BaAu [Pnma, orthorhombic] (+1.5% strain applied along the [010] axis) was studied in DFT (PBEsol), where its cell volume per atom equals 31.7 Å³/atom. Experimentally, unstrained BaAu (Pnma) has a volume of 32.83 Å³/atom (diffraction).

BaGe3Te4 [Pm, monoclinic] (+0.75% biaxial strain parallel to (100)) was studied in PET-OMat-S (machine-learned potential), where its cell volume per atom equals 32.9 Å³/atom.

Within rSCAN, rock-salt vanadium(III) nitride (at 16 GPa) is found to have a cell volume per atom of 8.3 Å³/atom. In the lab, VN (Fm-3m) at ambient pressure shows a volume of 8.82 Å³/atom (293 K, diffraction).

MgAlGaHfO6 [R3] was studied in DFT (r2SCAN), where its cell volume per atom equals 10.1 Å³/atom.

Within DFT (PBEsol), Mg7MnO8 [P4/mmm, tetragonal] is found to have a cell volume per atom of 9.5 Å³/atom.

TaIrCo4 [F-43m, cubic] (+1.5% biaxial strain parallel to (001)) was studied in DFT-LDA (remark: doubtful), where its cell volume per atom equals 11.7 Å³/atom.

Magnéli phase Ti9O17 (+1% biaxial strain parallel to (010)) was studied in GFN1-xTB (tight binding), where its cell volume per atom equals 9.5 Å³/atom. In experiments on unstrained Ti9O17 (P-1), the volume is 10.53 Å³/atom (diffraction).

H-type La2Si2O7 [P-1] was studied in MACE-MPA-0 (machine-learned potential), where its cell volume per atom equals 13.6 Å³/atom. In the lab, it shows a volume of 13.17 Å³/atom (diffraction).